DFT results

Within DD-r²SCANH, tetragonal MgCdHgTe3 (No. 115) is found to have a calculated band gap of 1.62 eV. Within MACE-MPA-0 (machine-learned potential), tetragonal AuGaTe2 (No. 122) is found to have a volume of 31.2 Å³/atom. Ge2Pb5C (Pmm2) was studied in HISS (remark: doubtful: it relaxed to a cell whose proportions differ from the given one's by over 8%), where its bulk modulus equals 38 GPa. orthorhombic TiNbGaAl (No. 47) (-1% biaxial strain in the (100) plane) was studied in PET-OMat-S (machine-learned potential) (remark: without LO-TO splitting), where its top optical phonon equals 321 cm-1. Within optB88-vdW, triclinic ordered Ba2Sn0.5Ge0.5Se0.5S3.5 (No. 1) is found to have an energy of formation of -1.63 eV/atom. Within WC, antiperovskite Co4N (+2% uniaxial strain along [111], other dimensions held) is found to have a density of states within about 0.2 eV of the Fermi level of 1.370 states/eV per atom, a spin polarisation near the Fermi level of -80.48 % and a largest spin moment on one atom of 1.922 μB. Experiment gives Co4N (Pm-3m) an ordered moment of 1.43 μB (film, for Co, 300 K, XMCD). Within rVV10, trigonal ZrTaSeTe3 (No. 156) (-0.5% biaxial strain in the (0001) plane) is found to have a lowest optical phonon at the zone centre (negative if imaginary) of 23.72 cm⁻¹. rutile IrO2 was studied in r2SCAN, where its density of states within about 0.2 eV of the Fermi level equals 0.479 states/eV per atom. PtNi3O6 (R3) was studied in PBEsol, where its lowest optical phonon at the zone centre (negative if imaginary) equals 178.1 cm⁻¹. Within WC, orthorhombic Ti4RhCu (No. 65) is found to have a volume of 15.0 Å³/atom. tetragonal Ti3Mo2Pt (No. 123) (at 4 GPa) was studied in r2SCAN, where its change in volume equals -1.987 %. tetragonal Hf3TiCN3 (No. 123) was studied in HISS, where its calculated band gap equals 0.00 eV. Ir (Cmcm) was studied in HSE06, where its density of states within about 0.4 eV of the Fermi level equals 0.954 states/eV per atom and its highest zone-centre vibration of the computed cell equals 187.9 cm⁻¹. Within SevenNet-0 (machine-learned potential), tetragonal Ti2WSi2 (No. 127) is found to have an energy of formation of -0.74 eV/atom. Within r2SCAN, hexagonal Sn2PbSi (No. 187) (on the lattice of Sn2GeSi) is found to have a mean distance to the nearest neighbour of 2.565 Å and a mean distance from the Pb site to its 4 nearest neighbours of 2.722 Å. tetragonal ordered TaGe0.5Si1.5 (No. 99) was studied in PBEsol, where its phonon-limited resistivity at 300 K equals 10.4 μΩ cm. In the lab, TaGe0.5Si1.5 (alloy, P6222) shows a resistivity of 73 μΩ cm (298 K).